{"formula": "Pb₃ZnSSe₃", "sg": "R3m", "xc": "rev-vdW-DF2", "mean electron effective mass [electron masses]": 0.53}
{"formula": "magnesium zinc oxide (Mg₄ZnO₅)", "sg": "I4/m", "xc": "PBEsol", "mean electron effective mass [electron masses]": 0.32}
{"formula": "Ge₂SSe", "case": "atomically thin sheet", "xc": "PW91", "mean electron effective mass [electron masses]": 0.28}
{"formula": "Ga₂AlBAs₄", "sg": "Pmm2", "xc": "r2SCAN+D4", "remark": "doubtful", "mean electron effective mass [electron masses]": 0.20}
{"formula": "h-boron nitride", "sg": "P6₃/mmc", "case": "-1% uniaxial strain parallel to [11-20]", "xc": "LDA", "mean electron effective mass [electron masses]": 0.51}
{"formula": "indium gallium selenide (InGa₇Se₈)", "sg": "P3m1", "case": "strained +1.2% in shear between [1-100] and [0001]", "xc": "r2SCAN+rVV10", "mean electron effective mass [electron masses]": 0.14}
{"formula": "bismuth lanthanum oxide (BiLaO₃)", "sg": "Pmm2", "xc": "PBE+D3(BJ)", "mean electron effective mass [electron masses]": 0.39}
{"formula": "SrZrN2", "sg": "P4/nmm", "case": "at 20 GPa", "xc": "PBEsol", "remark": "doubtful", "mean electron effective mass [electron masses]": 0.25}
{"formula": "AlB2N3", "sg": "Cmc21", "case": "at 16 GPa", "xc": "r2SCAN", "mean electron effective mass [electron masses]": 0.83}
{"formula": "strontium lead titanium oxide (SrPbTi₂O₆)", "sg": "Fm-3m", "case": "ε = +1.5% along [111], all other strain components zero", "xc": "PBE", "mean electron effective mass [electron masses]": 0.64}
{"formula": "InSc3O6", "sg": "Cm", "xc": "PBEsol", "mean electron effective mass [electron masses]": 0.65}
{"formula": "In₂SeS", "sg": "P-6m2", "xc": "LDA", "remark": "doubtful: the gap is so narrow that the bands may be inverted", "mean electron effective mass [electron masses]": 0.06}
{"formula": "Li2ZrWO6", "sg": "P4/m", "xc": "PBE+U", "remark": "doubtful", "mean electron effective mass [electron masses]": 0.66}
{"formula": "hafnium zirconium titanium oxide (HfZrTi₂O₈)", "sg": "C222", "case": "(001) plane strained biaxially by +1.5%", "xc": "PW91", "remark": "doubtful", "mean electron effective mass [electron masses]": 0.80}
{"formula": "Zn₄SnSiO₈", "sg": "I-4", "case": "constrained to the Zn₄GeSiO₈ lattice", "xc": "PBEsol", "mean electron effective mass [electron masses]": 0.26}
{"formula": "BiBr₃ (bismuth bromide)", "sg": "P-31m", "xc": "r2SCAN+rVV10", "mean electron effective mass [electron masses]": 0.51}
{"formula": "MgSiAs₂ (magnesium silicon arsenide)", "sg": "Pna2₁", "xc": "PBEsol", "mean electron effective mass [electron masses]": 0.37}
{"formula": "cubic perovskite STO", "xc": "PBEsol", "mean electron effective mass [electron masses]": 0.54, "experiment": "electron mass 1.5 mₑ (a cyclotron mass, at a low temperature, by quantum oscillations, on electron-doped single crystals)"}
{"formula": "Hf₂SSe₃", "sg": "P3m1", "xc": "PBE+D3(BJ)", "remark": "doubtful: the gap is so narrow that the bands may be inverted", "mean electron effective mass [electron masses]": 0.44}
{"formula": "BaSrTi₂O₆ (BST50)", "sg": "R3m", "case": "(0001) plane strained biaxially by -1%", "xc": "PBEsol", "mean electron effective mass [electron masses]": 0.68}
{"formula": "CuGaSTe", "sg": "I2₁2₁2₁", "xc": "PBE+D3(BJ)", "remark": "doubtful: the gap is so narrow that the bands may be inverted", "mean electron effective mass [electron masses]": 0.05}
{"formula": "gallium aluminum oxide (GaAlO₃)", "sg": "R3m", "case": "(0001) in-plane biaxial strain of +2%, no out-of-plane cell relaxation", "xc": "PBEsol", "mean electron effective mass [electron masses]": 0.29}
{"formula": "lead hafnium titanium oxide (Pb₃HfTi₂O₉)", "sg": "Cmmm", "xc": "r2SCAN", "remark": "doubtful", "mean electron effective mass [electron masses]": 0.79}
{"formula": "ZnSiO₃ (zinc metasilicate)", "sg": "R32", "xc": "PBEsol", "mean electron effective mass [electron masses]": 0.32}